Simulation summary

GaSiP2ON5 (P1, No. 1)
functional: DFT-r2SCAN
calculated energy band gap: 4.57 eV

CuAg2Ge2Si3P6 (I-42m, No. 121)
functional: DFT-HSE06
calculated energy band gap: 0.84 eV

Si2O(O2)3 (R-3m, No. 166)
functional: DFT-HSE06
calculated energy band gap: 4.63 eV

Ta3Ni2Be7 (R-3m)
functional: DFT-r2SCAN
calculated energy band gap: 0.00 eV

MgSiN2 (magnesium silicon nitride) (P41212, No. 92)
functional: DFT-HSE06
calculated energy band gap: 4.96 eV
experiment: MgSiN2 (Pna21): band gap = 5.6 eV (X-ray emission and absorption)

BaAg9 (C2/m, No. 12)
functional: DFT-PBEsol
calculated energy band gap: 0.00 eV

Li2BiSbSe4 (R-3m)
functional: DFT-HSE06
calculated energy band gap: 1.24 eV

B22P3SeS3 (P-3m1, No. 164)
functional: DFT-HSE06
calculated energy band gap: 3.76 eV

Bi2PTeI (R3m, No. 160)
functional: DFT-HSE06
calculated energy band gap: 1.07 eV

CaAgO2 (Cmce)
functional: DFT-r2SCAN
calculated energy band gap: 0.00 eV

Re3Ni (Pm-3m, No. 221)
functional: DFT-r2SCAN
calculated energy band gap: 0.00 eV

K2PtS2 (Immm)
functional: DFT-HSE06
calculated energy band gap: 2.41 eV

Na3Sm4BiRh5Ta3O24 (P21/m, No. 11)
functional: DFT-HSE06
remark: 4f levels left out
calculated energy band gap: 2.22 eV

CsIO3 (cesium iodate) (I4cm, No. 108)
functional: G0W0 with spin-orbit coupling
calculated energy band gap: 5.43 eV
experiment: CsIO3 (R3m): band gap = 4.2 eV (powder)

Cd4SeS3 (Pmn21)
functional: r²SCAN+rVV10
calculated energy band gap: 1.46 eV

Al2Ge3O9 (C2/c, No. 15)
functional: DFT-HSE06
calculated energy band gap: 4.40 eV

LiVO3 (R3c)
functional: DD-RSH-CAM
calculated energy band gap: 4.68 eV
experiment: LiVO3 (C2/c): band gap = 3.1 eV (powder, 295 K, diffuse reflectance)

Cs2S2O6 (cesium dithionate) (P63mc, No. 186)
functional: DFT-HSE06
calculated energy band gap: 7.05 eV

Na6Cd9TiSn2O18 (C2, No. 5)
functional: DFT-HSE06
calculated energy band gap: 2.31 eV

MgHgS2 (P-4m2)
functional: DFT-HSE06
calculated energy band gap: 2.08 eV

Ba3SiO (R-3, No. 148)
functional: DFT-HSE06
calculated energy band gap: 0.00 eV
experiment: Ba3SiO (orthorhombic inverse perovskite, Pnma): band gap = 0.62 eV (ceramic, 300 K, diffuse reflectance)

SrPtBi (P-6m2)
functional: r²SCAN+rVV10
calculated energy band gap: 0.00 eV

B2OS2 (P63/mmc, No. 194)
functional: DFT-HSE06
calculated energy band gap: 4.12 eV

ZrNbBi2 (P4mm, No. 99)
functional: r²SCAN+D4
calculated energy band gap: 0.00 eV